* Ni₇Pd₂La₃ (No. 12), point defect Co_Pd, 1 out of 6: PET-OMat-S (machine-learned potential) substitutional energy 1.17 eV
* orthorhombic PtSi (No. 62): DFT (LDA) DOS near EF (about ±0.4 eV) 0.231 states/eV per atom
* Ta8Rh, (110) film, about 14 Å thick: DFT-PBEsol DOS near EF (about ±0.2 eV) 0.919 states/eV per atom
* NaSbSeS (No. 10): DFT (r2SCAN) (remark: doubtful) hole effective mass mh* harmonically averaged over directions 0.846 m0
* ZrSc₃O₆ (No. 11), neutral point defect V_O (site 2 of 6), supercell of 40 atoms: DFT (r2SCAN) average outward movement of the atoms coordinating the defect site 0.002 Å, maximum atomic displacement in the host lattice 0.031 Å
* AgLaCaTe₃ (No. 11): optB86b-vdW theoretical band-gap energy 0.62 eV
* TiIr2 (C2/m), Ag substituting for Ir (next to 7 Ir and 5 Ti), 1 in 24: r²SCAN+rVV10 DOS near EF (about ±0.4 eV) 0.567 states/eV per atom
* SnNiCuAg (No. 40), point defect Au_Cu, 1 out of 8: r²SCAN+SOC DOS near EF (about ±0.4 eV) 0.418 states/eV per atom
* Rb₂GeBr₂I₂ (No. 139): hybrid DFT (HSE06) lattice parameter a 5.524 Å, c 18.51 Å, ρ_calc 3.864 g/cm³, nearest-neighbor distance averaged over all atoms 3.107 Å, shortest nearest-neighbor distance 2.762 Å
* Ba4In2O (I41/amd), (001) surface, 15.2 Å film: hybrid DFT (HSE06) DOS near EF (about ±0.2 eV) 0.907 states/eV per atom
* ScY₃O₆ (No. 148), point defect Au_Sc (site 1 of 2), 1 out of 4: hybrid DFT (HSE06) theoretical E_gap (HOMO-LUMO) 2.417 eV, total spin moment ms of the cell 2 Bohr magnetons, largest on-site spin moment 0.944 Bohr magnetons
* tetradymite-type Sb2SeTe2 (R-3m), Bi substituting for Se, 1 in 7: r²SCAN+D3(BJ) substitutional energy 1.59 eV
* Ca₈Sb₅Te (No. 82), point defect Sn_Sb (site 1 of 2), 1 out of 10: DFT (r2SCAN) (remark: doubtful: the average over energy may be far from the value at the Fermi level itself, and can even change the other way) DOS near EF (about ±0.4 eV) 0.361 states/eV per atom
* VMoN (P4/nmm), (100) surface, 4.3 Å film: DFT (r2SCAN) WF 4.08 eV
* Zr₃CAs (No. 63), point defect P_As, 1 out of 6: r²SCAN+SOC DOS near EF (about ±0.4 eV) 0.400 states/eV per atom
* Al₂ZnLa₄(10-11) (No. 166), thickness t = 4.5 Å: hybrid DFT (HSE06) DOS near EF (about ±0.2 eV) 1.111 states/eV per atom
* Ca2Au3Zn4Al (C222), Cd substituting for Zn (site 1 of 3), 1 in 12: vdW-DF-cx DOS near EF (about ±0.4 eV) 0.413 states/eV per atom
* Ba2NdCu2NbO8 (P4/mmm), K substituting for Ba, 1 in 4: PBEsol+DMFT largest screened d-shell local moment in the paramagnetic phase 0.428 Bohr magnetons, largest instantaneous d-shell moment m_inst 0.896 Bohr magnetons
* Ta₃O₇F (No. 65): DFT (r2SCAN) volume 12.1 Å³/atom
* Nb3Si2 (P4/mbm), (100) surface, 6.7 Å film: DFT-PBEsol theoretical band-gap energy 0.00 eV
* ordered TaMo₀.₅W₀.₅S₄ (No. 25): HSE06+D3(BJ) theoretical band-gap energy 0.00 eV
* NpAs₂(100) (No. 129), thickness t = 9.8 Å: hybrid DFT (HSE06) (remark: doubtful: it includes the strain energy of another functional's geometry) specific surface energy 1.27 J m⁻²
* CoRhHfSc (No. 216): OFR2 magnetic moment per atom 0.25 μB/atom
* monoclinic NaSbS₂(001) (No. 15), thickness t = 14.2 Å: hybrid DFT (HSE06) theoretical band-gap energy 1.43 eV; vs measured: NaSbS2 (C2/c): optical gap 1.73 eV (at room temperature, by diffuse reflectance, on a powder)
* AgZnPSO3 (P1): DFT (r2SCAN) theoretical band-gap energy 2.31 eV
* MoSc₅N₆(010) (No. 12), thickness t = 9.3 Å: PET-OMat-S (machine-learned potential) specific surface energy 2.12 J m⁻²
* NiTi₃S₆ (No. 163), point defect Sn_Ni, 1 out of 4: optPBE-vdW DOS near EF (about ±0.4 eV) 0.478 states/eV per atom
* Cu₂MgSiS₂Se₂(110) (No. 42), thickness t = 13.8 Å: BEEF-vdW ionization potential 5.72 eV
* Al₄PdSi (No. 141), neutral point defect V_Al, supercell of 48 atoms: hybrid DFT (HSE06) DOS near EF (about ±0.4 eV) 0.225 states/eV per atom
* Mo₃W₂Ta₄(10-10) (No. 164), thickness t = 7.8 Å: DFT (r2SCAN) DOS near EF (about ±0.2 eV) 0.867 states/eV per atom
* AlGaS₂Se (No. 8), neutral point defect V_Al, supercell of 30 atoms: TM (remark: doubtful) total spin moment ms of the cell 1 Bohr magnetons
* Al₄Mn(110) (No. 87), thickness t = 13.2 Å: DFT (LDA) magnetic moment per atom 0.34 μB/atom